| formula | symmetry | experiment | theory | remark | magnetic moment [μB/atom] |
|---|---|---|---|---|---|
| DyPd2Sb | P63/mmc | - | PBE | 4f moments left out | 0.00 |
| NaCu3TiS4 | P-43m | - | PBE | - | 0.00 |
| RbGa3 | I-4m2 | - | r2SCAN | - | 0.00 |
| TaCoB2 | Pnma | - | r2SCAN | - | 0.00 |
| CsY2F7 | Cmmm | - | r2SCAN | - | 0.00 |
| LiCrSe2 | P-3m1 | - | PBE | - | 0.75 |
| SbI3 | P63/mmc | - | HSE06+D3 | - | 0.00 |
| La3NbSb5 | P63/mcm | - | r²SCAN+rVV10 | - | 0.00 |
| Tl2ZnBr4 | P212121 | - | r²SCAN+rVV10 | - | 0.00 |
| FrYV2O7 | R3m | - | r2SCAN | - | 0.00 |
| spinel dicobalt titanate | Fd-3m | - | r²SCAN+rVV10 | - | 0.00 |
| WOs4 | Cmcm | - | r2SCAN | - | 0.00 |
| LiCu2RhCl6 | C2 | - | r²SCAN+rVV10 | - | 0.00 |
| Tl3TaS4 | R3c | - | r2SCAN | - | 0.00 |
| Rb2LaNb2O7Cl | P4/mmm | - | r²SCAN+rVV10 | - | 0.00 |
| Mg2SiSe4 | Pmn21 | - | HSEsol | - | 0.00 |
| CsHSO4 (caesium hydrogen sulfate) | P1 | - | PBEsol | - | 0.00 |
| WBO4 | I41/a | - | r2SCAN | - | 0.00 |
| gamma-nickel(II) orthosilicate | - | - | PBE | - | 0.00 |
| CsCu3O2 | P-3m1 | - | HSE06 | - | 0.00 |
| Li4LuAs2 | R-3m | - | r²SCAN+rVV10 | - | 0.00 |
| Gd5H7S4 | R3m | - | PBE | - | 0.00 |
| HfMo5Si4 | Amm2 | - | PBE | - | 0.00 |
| Ta2H (tantalum hemihydride) | P42 | - | r2SCAN | - | 0.00 |
| CeCo4Ga | P-6m2 | CeCo4Ga (alloy, P6/mmm): saturation moment per atom 0.3667 μB (4 K, magnetisation to 9 T) | r2SCAN | - | 0.76 |
| La2AsTe | P63/mmc | - | r2SCAN | - | 0.00 |
| Rb2PtTe | Cmcm | - | r2SCAN | - | 0.00 |
| MgVO2(OH)2 | P21/c | - | r²SCAN+D3 | - | 0.12 |
| Fr2KSbCl6 | Fm-3m | - | HSEsol | - | 0.00 |
| K2CoO2 | I4/mmm | - | r²SCAN+rVV10 | the magnetic order is undecided | 0.60 |
| LaCu4Be2 | I4/mmm | - | r2SCAN | - | 0.00 |
| BaBe2Si2 | I4/mmm | - | PBE | - | 0.00 |